| Crystal | Space group | Case | Theory | Remark | Result | expt. |
|---|---|---|---|---|---|---|
| Mg3Pd4Sn2 | P-3m1 | - | DFT-PBEsol | - | enthalpy of formation -0.64 eV per atom | - |
| Rb2KCu3Bi2 | R-3m | - | PBEsol+D3(BJ) | doubtful: it includes the strain energy of another functional's geometry | enthalpy of formation 0.03 eV per atom | - |
| TaFe6Cd | P4/mmm | - | DFT-PBEsol | - | theoretical density 10.26 g/cm^3; mean NN distance 2.562 Å; lattice parameter along the a axis 3.623 Å; lattice parameter c 7.751 Å; ⟨dNN⟩ (Cd site, 12-fold coordination) 2.619 Å | - |
| KYbSe2 | P63/mmc | - | DFT-HSE06 | - | theoretical density 5.467 g/cm^3; mean NN distance 2.949 Å; lattice parameter along the a axis 4.116 Å; lattice parameter c 15.32 Å; ⟨dNN⟩ (K site, 6-fold coordination) 3.301 Å | - |
| NiPt3Si8 | Pm-3m | - | DFT-r2SCAN | - | mean density of states in a window of roughly ±0.4 eV centred on EF 0.260 states/eV per atom | - |
| Cs2Zn2SbP | Pmmn | - | DFT-HSE06 | doubtful: it includes the strain energy of another functional's geometry | E − E(P-6m2 order, 0% unlike pairs) -38.41 meV/atom | - |
| KSnAs | P63mc | - | DFT-PBEsol | - | electron band mass 0.10 mₑ | - |
| Au4Ag2Cd3 | C2/m | under biaxial strain of -2.4% in the (010) plane | HLE17 | - | mean density of states in a window of roughly ±0.2 eV centred on EF 0.290 states/eV per atom | - |
| Ag2B2SSe3 | C2 | C2 configuration, 33% heteroatomic pairs | DFT-r2SCAN | doubtful | directionally averaged hole effective mass (harmonic mean) 0.822 mₑ | - |
| Ag3PS4 | Pmn21 | ε = -3.6% along [010], all other strain components zero | Hartree-Fock | - | computed band-gap energy 9.42 eV | unstrained Ag3PS4 (Pmn21): band gap 2.43 eV (powder, diffuse reflectance) |
| NiSeBr | C2/m | at the lattice parameters of PdSeBr | DFT-HSE06 | - | computed Eg^dir 2.195 eV | - |
| C6H8B2O4 | P-1 | under biaxial strain of +2.4% in the (010) plane | HSE06+D3 | - | electron band mass 1.59 mₑ | - |